DFT results

According to transition-state theory with Eckart tunneling on ωB97M-V//ωB97X-D3(BJ), the exchange reaction SiH(CH3)3(g) + AlCl3(g) → SiHCl(CH3)2(g) + Al(CH3)Cl2(g) (remark: not checked against measurements) has a log10 of the rate constant in cm³ molecule⁻¹ s⁻¹ (100 °C, high-pressure limit) of -29.5, a log10 of the rate constant in cm³ molecule⁻¹ s⁻¹ (200 °C, high-pressure limit) of -26.4, a log10 of the rate constant in cm³ molecule⁻¹ s⁻¹ (300 °C, high-pressure limit) of -24.3 and a log10 of the rate constant in cm³ molecule⁻¹ s⁻¹ (400 °C, high-pressure limit) of -22.9.
According to HSE06 on r2SCAN geometries, a Ga atom (bonded to 4 O; 3.57 Å from the defect) at interstitial H (charge -1; as a hydroxyl; nearest metals Zn at 2.5 Å, Zn at 2.6 Å, Zn at 2.7 Å, Zn at 3.0 Å and Zn at 3.0 Å) in gallium zinc oxide (amorphous, 1 Ga per 5 Zn) (remark: such values missed their lab check; a learned potential made the glass; it may ionize in a larger cell; metals trap two of the electrons, and in HSE06 such forms are almost never as stable as charge +1) has a quadrupole coupling C_Q of ⁷¹Ga of -12.8 MHz.
According to PBE0-D3(BJ)//ωB97X-D3(BJ), the gas-phase dissociation ZnCl(OiPr) → Zn(OiPr) + Cl (remark: not checked against measurements) has a bond dissociation energy at 0 K of 4.42 eV.
According to RPBE-D3//r2SCAN+rVV10, Hf(NEtMe)4 adsorbed on bare InP(110) (coverage 0.68 per nm², intact) (remark: the same calculation in r2SCAN+rVV10 missed its lab check) has an adsorption energy (negative if bound) of -1.52 eV.
At the r2SCAN with HSE06 band edges level, C_{i} in YAG (Y3Al5O12) (remark: a lower state may be missing; an unsure finite-size correction; such peaks were too low in GaN) shows an emission peak if radiative (electron capture at charge +4) of 1.55 eV.
According to HSE06, the N_{O}-F_{i} associate in α-quartz SiO2 (No. 154) (charge -1, spin 1/2, about C1 symmetry, nucleus: Si with 3 O at 1.66 to 1.72 Å, 1 F at 1.72 Å and 1 N at 1.73 Å, 1.73 Å from the atom with the most spin) (remark: the isotropic part lacks core polarization) has a principal ²⁹Si hyperfine value (smallest in size) of 31.1 MHz, a principal ²⁹Si hyperfine value (middle in size) of 33.9 MHz and a principal ²⁹Si hyperfine value (largest in size) of 34.1 MHz.
At the ωB97M(2)//PBE0-D3(BJ) level, the gas-phase reaction SiH4 → SiH3 + H (remark: not checked against measurements) shows a reaction enthalpy at 298 K of 386.2 kJ/mol.
According to HSE06 on r2SCAN geometries, an In atom (bonded to 5 O; 3.56 Å from the defect) at interstitial H (charge -1; as H on metal; nearest metals In at 1.8 Å, In at 2.1 Å, Ga at 2.9 Å, In at 3.6 Å and In at 3.7 Å) in amorphous In-Ga-Zn-O (In:Ga:Zn = 10:1:1) (remark: such values missed their lab check, which had only other elements; a learned potential made the glass; usually not the lowest form at this charge) has a quadrupole coupling C_Q of ¹¹⁵In of 263 MHz.
According to HSE06-D3(BJ)//r2SCAN+rVV10, the reaction Si3H8(g) → SiH(SiH3)2* + H* (dissociative adsorption; SiH(SiH3)2 goes to the Ge atom and H to the Si atom) at the two atoms of one dimer (bare Si and bare Ge) on clean (001) surface of silicon with 2×1 periodicity (A = 2.36 nm² per surface cell) (remark: r2SCAN+rVV10 missed its lab check on barriers) has an activation barrier (from the adsorbed state) of 0.35 eV, a transition-state energy (relative to the separated reactants) of -0.74 eV, a reverse barrier of 2.03 eV and an overall barrier (largest rise from any state to a later one) of 0.35 eV.
At the r²SCAN level, bulk InAs (F-43m) in which 3.12% of the indium sites are occupied by magnesium (impurity density 5.6×10²⁰ cm⁻³) (periodic doping with neutral atoms, cell held at the pristine r2SCAN+rVV10 size and shape) (remark: not checked against measurements) shows a change from spin-orbit coupling in the Fermi level's depth in the band (undoped host with as many holes in rigid bands) of 0.095 eV.
According to r²SCAN, hydrogen interstitial near the heterointerface of an amorphous HfO2 film on amorphous InGaZnO4 (site in a-HfO2 at 5.6 Å from interface no. 2, bound to 1 O in the +1 state and to 2 Hf in the -1 state, Fermi energy at the a-InGaZnO4 valence band edge, vs. H2 molecules) (remark: one site in one model; not checked against measurements) has a formation energy (charge +1) of -2.30 eV and a formation energy (charge -1) of 3.32 eV.
According to HSE06, Si_{i} in 3R-MoS2 (remark: a lower state may be missing; this method missed its lab check) has a transition level above valence band (+2/0) of 1.03 eV and a transition level below conduction band (+2/0) of 0.31 eV.
At the r2SCAN+rVV10 level, InMe3 adsorbed on bare CoSi2(111), ending in a Si-Co-Si trilayer (coverage 0.91 per nm², reacted: split into InCH3 (on Co and Si), CH3 (on Co and Si) and CH3 (on Si), 2 In-C bonds opened) (remark: not checked against measurements; other products may be lower) shows a reactive adsorption energy from the gas (negative if exothermic) of -3.81 eV.
According to PBEsol, rutile TiO2 ((101) film at +3% biaxial strain, space group P1, the ideal rutile cell's axes) (remark: not checked against measurements) has a lattice constant a of 4.682 Å, a lattice constant b of 4.731 Å, a lattice constant c of 2.923 Å, a volume per formula unit of 32.35 Å³ and a largest deviation of a cell angle from 90° of 2.3 degrees.
According to harmonic transition-state theory on rev-vdW-DF2, the reaction Ir(MeCp)(chd)* → Ir(cyclo[C(CH2)CHCHCHCH])(chd)* + H* on Ir(111) precovered with 1.2 (MeCp) per nm² (1.61 nm² cell, chd: 1,3-cyclohexadiene) (remark: this method missed its lab check on clean surfaces' barriers; any barrier to entering the layer is left out; may be too fast, as any rise to the separated fragments isn't counted) has a log10 of the reaction probability per collision from the gas (300 °C, if the layer doesn't block it) of -2.9.
At the detailed balance with unit sticking on optB88-vdW//rev-vdW-DF2 level, Al(C2H5)Cl2 on Al/Rh-terminated RhAl(110) (remark: the same calculation in rev-vdW-DF2 missed its lab check on binding energies) shows a log10 of the desorption rate constant in s⁻¹ (200 °C) of -2.7, a log10 of the desorption rate constant in s⁻¹ (300 °C) of 0.7 and a log10 of the desorption rate constant in s⁻¹ (400 °C) of 3.1.
According to DD-RSH-CAM, interstitial As in tetragonal PbTiO3 (P4mm) has a distance from the As atom to its nearest neighbour, O (charge +5) of 1.76 Å, a distance from the As atom to its nearest neighbour, O (charge +3) of 1.83 Å and a distance from the As atom to its nearest neighbour, O (charge -1) of 1.79 Å.
At the r2SCAN-D4//ωB97X-D3(BJ) level, an intermediate formed when In(CH3)3 undergoes gas-phase ligand exchange with AlH(CH3)2 to yield InH(CH3)2 and Al(CH3)3 (total spin 0, having both the existing and the new bonds) (remark: not checked against measurements) shows an enthalpy at 298 K relative to the separated reactants of -112.9 kJ/mol.
According to HSE06 at r2SCAN's lattice, the F_{i}-F_{i} associate in Si (0 charge state, C_2h symmetry) (remark: further local modes may be missing) has a bond length F-Si (the 2nd shortest at the defect, 64-site cell, one k-point) of 1.749 Å and a bond length F-Si (the shortest at the defect, 64-site cell, one k-point) of 1.749 Å.
According to r2SCAN ΔSCF, an O atom (bonded to 4 Hf at 2.07 to 2.37 Å; 3.1 Å into the amorphous HfO2 from the electrode's outer plane) in a stack of amorphous HfO2 MIM capacitor with Pt(111) electrodes (remark: atoms' shifts narrowly missed their lab check; one small model of the interface; the stack has a lower, rebuilt form; the shift's zero is unsure by a few tenths of an eV) has a core-level O 1s binding-energy shift (relative to the mean line 3 to 5.5 Å from the metal in the amorphous HfO2) of 0.18 eV.
According to RPBE ΔSCF on r2SCAN+rVV10 geometries, a surface Ta atom (bonded to 5 N, and to Si of the adsorbate; 0.6 Å below the adsorbate-free surface's top heavy atom) beside reacted SiH2Cl2 (split into ClH2Si (on Ta) and Cl (on Ta)) on bare cubic TaN(100), distorted (coverage 0.65 per nm²) (remark: its lab check passed, but had no case like this; the thin slab distorts; the surface is metastable, as it has a lower form; the slab is probably too thin, so it may be 0.4 eV off; other products may be lower) has a core-level Ta 4f7/2 binding-energy shift (relative to the substrate's own line) of -0.45 eV.
According to HSE06, charge-compensated Sc-doped tetragonal HfO2 (P42/nmc) with Sc on 12.5% of cation sites and vacancies on 3.12% of O sites (stress-free, Hf28Sc4O62 SQS supercell, one configuration) (remark: not checked against measurements; the tetragonal cell is distorted, and is tetragonal only on average) has a calculated band gap (counting any defect levels) of 6.0 eV.
According to PBE0-D3(BJ), gaseous InH3(OMe2) has a dipole moment of 3.69 D, a HOMO energy of -7.43 eV, a calculated HOMO-LUMO gap of 6.93 eV, a zero-point energy of 261.0 kJ/mol, a standard entropy at 298 K of 371 J/(mol K) and a harmonic wavenumber of the strongest infrared band of 1780 cm-1.
According to r²SCAN, RhSb (No. 62) (c > a > b) has a lattice constant a of 5.993 Å, a lattice constant b of 3.886 Å and a lattice constant c of 6.401 Å. As measured, RhSb (Pnma) has a = 5.952, b = 3.876, c = 6.333 Å (diffraction, on the paper's own axes).